First-principles data

- SbO(AsO₄) [P2₁2₁2₁, no. 19]: r²SCAN cell volume per atom 14.3 A^3/atom [observed: volume = 14.04 Å³/atom (diffraction)]
- K2GeTeO6 [R3]: HSE06 E_f -1.51 eV/atom